First-principles data

Task: estimate the PET-OMAD-S (machine-learned potential) result for CoIr2Al3 (P-3m1).
Answer: cell volume per atom 12.8 Å3/atom

Task: estimate the PET-OMat-S (machine-learned potential) result for antifluorite K2Se (Fm-3m) (at 1 GPa).
Answer: cell volume per atom 36.8 Å3/atom
As measured, K2Se (Fm-3m) at ambient pressure has a volume of 37.69 Å³/atom (diffraction).

Q: What does PET-OMAD-S (machine-learned potential) give for AuScGe (No. 186) (+0.5% biaxial strain in the (0001) plane)?
A: The cell volume per atom is 18.3 Å3/atom.
In experiments on unstrained AuScGe (P63mc), the volume is 18.34 Å³/atom (diffraction).

Task: estimate the LDA result for rocksalt calcium oxide.
Answer: cell volume per atom 13.1 Å3/atom
Experiment gives it a volume of 13.91 Å³/atom (diffraction).

Q: What does PBEsol give for titanium dicarbide (No. 191)?
A: The cell volume per atom is 7.7 Å3/atom.

Task: estimate the r2SCAN result for InTi2C (No. 194) (+2% biaxial strain in the (0001) plane).
Answer: cell volume per atom 15.5 Å3/atom

Task: estimate the PET-OMAD-S (machine-learned potential) result for AlB2-type hafnium diboride.
Answer: cell volume per atom 9.8 Å3/atom
When it is measured, the volume is 9.90 Å³/atom (diffraction).

Q: What does rigid-ion Morse (force field) give for SnSiO4 (Cmmm)?
A: The cell volume per atom is 10.1 Å3/atom.

Task: estimate the PBEsol result for fluorite calcium fluoride (+1% biaxial strain in the (111) plane).
Answer: cell volume per atom 13.5 Å3/atom
Experiment gives unstrained CaF2 (Fm-3m) a volume of 13.50 Å³/atom (100 K, diffraction).

Q: What does PBE give for barium-I?
A: The cell volume per atom is 63.6 Å3/atom.
Experimentally, it has a volume of 63.44 Å³/atom (300 K, diffraction).

Task: estimate the PBEsol result for zincblende cadmium selenide (at 3 GPa).
Answer: cell volume per atom 26.8 Å3/atom
In experiments on CdSe (P63mc) at ambient pressure, the volume is 28.05 Å³/atom (diffraction).

Task: estimate the r2SCAN result for Al6Ca (No. 221).
Answer: cell volume per atom 32.6 Å3/atom